NbCo₈ in I4/mmm was studied in SevenNet-0 (machine-learned potential), where its energy of formation equals -0.06 eV per atom.

Within r²SCAN, AlGa₅N₅As in P3m1 (at 12 GPa) is found to have a density of states within about 0.4 eV of the Fermi level of 0.101 states/eV per atom.

Within vdW-DF, K₂NaTa₃O₉ in P3̄m1 (-2.4% biaxial strain in the (0001) plane, other dimensions held) is found to have a calculated smallest direct gap of 2.546 eV.

double perovskite Ca₂CoWO₆ (spins alternating (001) planes) was studied in PBEsol, where its net moment equals 0.00 μB per atom.

Ni2Se3S in C2/m (+1.5% biaxial strain in the (010) plane, other dimensions held) was studied in LDA, where its calculated band gap equals 0.00 eV.

Within PBEsol, Fe₂NiB in Pnma (+1.5% shear strain between [001] and [100]) is found to have a net moment of 0.96 μB per atom.

Within r²SCAN, Ni4Mn3Fe in I4/mmm (remark: doubtful: it relaxed to a cell whose proportions differ from the given one's by over 8%) is found to have a bulk modulus of 152 GPa.

UV₂O₆ in C2/m was studied in PBEsol, where its energy of formation equals -2.74 eV per atom.

Within TM, C₁₀H₂₂Cl₄Se₂Sn in C2/c (at 0.5 GPa) (remark: doubtful) is found to have a mean electron mass of 5.63 electron masses.

Rh2CuAl3 in P4/mmm was studied in WC, where its calculated band gap equals 0.00 eV.

YRu in P63/mmc was studied in HSE06, where its calculated band gap equals 0.00 eV.

Ta₇Pt₆ in R3̄m (-1.5% uniaxial strain along [11-20]) was studied in HSE06, where its density of states within about 0.4 eV of the Fermi level equals 0.495 states/eV per atom.

Within HSE06, SrIrNi in Imma is found to have a density of states within about 0.2 eV of the Fermi level of 0.452 states/eV per atom, a shear modulus (Hill average) of 49.74 GPa, a Young's modulus (Hill average) of 130.8 GPa, a Poisson's ratio (Hill average) of 0.315, a longitudinal speed of sound in a polycrystal of 4.182 km/s and a transverse speed of sound in a polycrystal of 2.173 km/s.

MgScAl₆ in P4/mmm (+1% biaxial strain in the (001) plane) was studied in MS-B86bl, where its density of states within about 0.2 eV of the Fermi level equals 0.423 states/eV per atom and its mean in-plane stress, positive in tension equals 1.631 GPa.

HfV₂N₂ in Immm was studied in PBEsol+DMFT, where its largest lasting moment of a d shell in the paramagnet equals 0.239 μB, its largest instantaneous moment of a d shell equals 1.794 μB and its mass enhancement of the quasiparticles equals 1.316.

Ca₃SiO in Imma (+2% uniaxial strain along [100]) was studied in LDA, where its volume equals 19.8 Å³ per atom. Experimentally, unstrained Ca3SiO (Pnma) has a volume of 20.98 Å³/atom (diffraction).